DFT results

When Mg14CuMnO16 (space group P4/mmm) is calculated with PBEsol, the magnetization M is 0.13 Bohr magnetons per atom. When Fe3NiN (space group Pm-3m) (ε_[110] = -0.75%, uniaxial) is calculated with BLYP, the magnetization M is 1.55 Bohr magnetons per atom. Experimentally, unstrained Fe3NiN (Pm-3m) has a saturation moment per atom of 1.43 μB (powder). When La4Ni3O10 (space group I4/mmm) is calculated with PBE (remark: doubtful), the magnetization M is 0.00 Bohr magnetons per atom. We ran PBEsol on barium iron niobate (Ba2FeNbO6) (space group P4/mmm) (remark: not the ground state) and found that its magnetization M is 0.41 Bohr magnetons per atom.